When TlI-type AgCl is calculated with DFT-HSE06, the calculated minimum direct band gap is 3.49 eV. Measurements on AgCl (Fm-3m) find a smallest direct gap of 5.15 eV.

We ran DFT-HSE06 on InSe3 [P1] and found that its calculated minimum direct band gap is 1.55 eV.

We ran DFT-HSE06 on BiGe$_7$O$_{15}$F [P1] (spin-restricted) and found that its calculated minimum direct band gap is 5.16 eV and its D$_{calc}$ is 3.89 g/cm^3.

We ran DFT-HSE06 on Be4Te3Se [I-42m] and found that its calculated minimum direct band gap is 2.74 eV and its calculated band gap in the presence of spin-orbit coupling is 2.45 eV.

We ran DFT-HSE06 on AgCaN [I4/mmm] and found that its calculated minimum direct band gap is 1.78 eV and its calculated band gap in the presence of spin-orbit coupling is 0.70 eV.

We ran DFT-HSE06 on CuLiO$_2$ [P2$_1$/c] and found that its calculated minimum direct band gap is 2.51 eV.

When Bi2Se2S [R-3m] is calculated with DFT-HSE06, the calculated minimum direct band gap is 0.87 eV and the calculated band gap in the presence of spin-orbit coupling is 0.20 eV.

We ran DFT-r2SCAN on metamunirite (VNaO$_3$) and found that its calculated minimum direct band gap is 3.44 eV. In experiments on VNaO3 (C2/c), the band gap is 3.1 eV (powder, 295 K, diffuse reflectance).

When Ca2P2Se6 [P21/c] is calculated with DFT-HSE06, the calculated minimum direct band gap is 3.24 eV, the calculated band gap in the presence of spin-orbit coupling is 3.22 eV, the D$_{calc}$ is 4.02 g/cm^3 and the E$_{compound}$ − E$_{competing}$ phases is -77 meV atom⁻¹.

When Al$_6$MgAs$_4$Se$_4$ [F-43m] is calculated with DFT-HSE06, the calculated minimum direct band gap is 2.15 eV.

We ran DFT-HSE06 on Ga$_2$MgSe$_4$ [P2/m] and found that its calculated minimum direct band gap is 2.26 eV. In the lab, Ga2MgSe4 (defect chalcopyrite-like, tetragonal, I-4) shows a band gap of 2.96 eV (powder, 300 K, UV-Vis-NIR diffuse reflectance).

When Al$_2$HgO$_4$ [Fd-3m] is calculated with HSEsol, the calculated minimum direct band gap is 2.97 eV, the calculated band gap in the presence of spin-orbit coupling is 2.87 eV and the D$_{calc}$ is 7.18 g/cm^3.

We ran DFT-HSE06 on ordered Mg$_{0.75}$Zn$_{0.25}$O [I4/mmm] and found that its calculated minimum direct band gap is 5.39 eV.

When PtSiS [P2$_1$3] is calculated with DFT-PBEsol, the calculated minimum direct band gap is 1.57 eV and the calculated band gap in the presence of spin-orbit coupling is 1.36 eV.

When Sn$_4$NiLiNa$_3$O$_{12}$ [P2/m] is calculated with DFT-HSE06, the calculated minimum direct band gap is 2.76 eV.

We ran DFT-HSE06 on Li$_3$GeTeSe$_2$ [P2$_1$/c] and found that its calculated minimum direct band gap is 2.00 eV and its calculated band gap in the presence of spin-orbit coupling is 1.97 eV.

When Lu3InN4 [P2/c] is calculated with DFT-HSE06, the calculated minimum direct band gap is 2.22 eV and the calculated band gap in the presence of spin-orbit coupling is 2.18 eV.

When PtSc6Cl10 [P-1] is calculated with DFT-HSE06, the calculated minimum direct band gap is 1.36 eV and the calculated band gap in the presence of spin-orbit coupling is 1.15 eV.

When WNa$_6$N$_4$ [P6$_3$mc] is calculated with r2SCANh, the calculated minimum direct band gap is 2.74 eV, the calculated band gap in the presence of spin-orbit coupling is 2.74 eV, the D$_{calc}$ is 3.91 g/cm^3 and the E$_{compound}$ − E$_{competing}$ phases is -44 meV atom⁻¹.

When Cd$_2$O$_3$ [R-3m] is calculated with DFT-HSE06, the calculated minimum direct band gap is 0.89 eV.

We ran r2SCAN+U on t-VLaO$_4$ and found that its calculated minimum direct band gap is 3.50 eV.

When Al$_2$AgNaO$_4$ [P-3m1] is calculated with DFT-HSE06, the calculated minimum direct band gap is 4.45 eV and the calculated band gap in the presence of spin-orbit coupling is 3.64 eV.

When Ca$_3$Cd$_7$O$_{10}$H$_{10}$Cl$_{10}$ [P2$_1$/m] is calculated with HSE06+D3, the calculated minimum direct band gap is 4.83 eV, the calculated band gap in the presence of spin-orbit coupling is 4.83 eV, the D$_{calc}$ is 3.81 g/cm^3 and the E$_{compound}$ − E$_{competing}$ phases is 11 meV atom⁻¹.

When BaHfB$_2$O$_6$ [R-3] is calculated with DFT-HSE06, the calculated minimum direct band gap is 6.59 eV.

We ran DFT-HSE06 on Be$_4$Si$_3$C$_5$ [I-4m2] and found that its calculated minimum direct band gap is 1.98 eV.

We ran DFT-HSE06 on Ba$_4$AsTe$_2$Br [R-3m] and found that its calculated minimum direct band gap is 0.79 eV and its calculated band gap in the presence of spin-orbit coupling is 0.75 eV.

When Sr2Ta2O7 [Fd-3m] is calculated with DFT-HSE06, the calculated minimum direct band gap is 3.08 eV. Experimentally, Sr2Ta2O7 (Cmcm) has a band gap of 4.6 eV (powder).

When GaKO$_2$ [Pbca] is calculated with DFT-HSE06, the calculated minimum direct band gap is 4.94 eV, the calculated band gap in the presence of spin-orbit coupling is 4.94 eV, the D$_{calc}$ is 3.83 g/cm^3 and the E$_{compound}$ − E$_{competing}$ phases is -132 meV atom⁻¹. Measurements on GaKO2 (Pbca) find a density of 3.78 g/cm³.

We ran DFT-HSE06 on Zn$_2$Cd$_2$TeSe$_3$ [C2] and found that its calculated minimum direct band gap is 1.78 eV.

We ran DFT-HSE06 on BeSrGeO$_4$ [P6$_3$] and found that its calculated minimum direct band gap is 5.90 eV.

We ran DFT-HSE06 on Sc$_2$BaO$_4$ [C2/c] and found that its calculated minimum direct band gap is 5.60 eV and its calculated band gap in the presence of spin-orbit coupling is 5.59 eV.

We ran DFT-HSE06 on InHgPSe [Pmn2$_1$] and found that its calculated minimum direct band gap is 0.66 eV and its calculated band gap in the presence of spin-orbit coupling is 0.60 eV.